Simulation summary

With PBEsol, we obtain for cubic BAs in F-43m, No. 216 (+3.38% shear strain between [001] and [110]) a lowest ω_opt(Γ) (< 0 if imaginary) of 675.9 1/cm, an average ε_∞ of 9.911 and a zero-frequency electronic refractive index (directional average) of 3.148. Experiment gives unstrained BAs (zincblende, F-43m) a refractive index of 3.04 (at 908 nm).

With PET-OMat-S (machine-learned potential), we obtain for In3Al3P2As4 in Cm, No. 8 a ΔE_f of -0.35 eV per atom.

Calculations on ilmenite-type MnNiO3 (+1.6% biaxial strain in the (0001) plane) with PBEsol yield an a of 4.929 angstrom, a unit-cell parameter c of 13.18 angstrom, a D_calc of 5.809 g cm⁻³, an average nearest-neighbour interatomic distance of 1.897 angstrom, a minimum distance from Mn to its nearest neighbors of 1.881 angstrom and a maximum distance from Mn to its first-shell neighbors of 1.949 angstrom. In the lab, unstrained MnNiO3 (ilmenite, R-3) shows a = 4.905, c = 13.582 Å.

Calculations on ZrSiCSn in Pmm2 (on the lattice of GeSiCSn) with LAK yield a DOS near E_F (about ±0.2 eV) of 0.555 states/eV per atom and a mean carrier speed at the Fermi energy of 3.694 10⁵ m/s.

Calculations on 4H-SnSe2 in P63mc (-1.5% biaxial strain in the (0001) plane) with MACE-MPA-0+D3(BJ) (machine-learned potential) yield an atomic volume of 25.4 Å3/atom. In the lab, unstrained SnSe2 (P-3m1) shows a volume of 25.73 Å³/atom (diffraction).

With GW (G₀W₀@PBEsol), we obtain for InScO3 in R3m, No. 160 a calculated band gap of 3.50 eV.

Calculations on Mg2Sn2GeO8 in C2/m, No. 12 with MACE-MPA-0 (machine-learned potential) yield a Voigt–Reuss–Hill shear modulus of 49.10 GPa, an E_Hill of 130.3 GPa, a VRH Poisson's ratio of 0.327, a longitudinal sound velocity v_l (polycrystalline) of 6.298 km/s, a transverse acoustic velocity v_T in polycrystalline form of 3.192 km/s and an elastic Debye temperature θ_D of 454.2 K.

Calculations on SnSi3C4 in P-43m with LDA yield an atomic volume of 11.2 Å3/atom.